pyrite-type germanium dioxide by DFT-PBEsol → mean atomic volume 8.7 Å³ per atom; vs experimental value: GeO2 (P42/mnm): volume = 9.23 Å³/atom (diffraction)
hexagonal CdS (cadmium sulfide) (space group P63mc), pressurized to 0.5 GPa by DFT-PBE → mean atomic volume 25.9 Å³ per atom; vs experimental value: CdS (F-43m) at ambient pressure: volume = 24.81 Å³/atom (diffraction)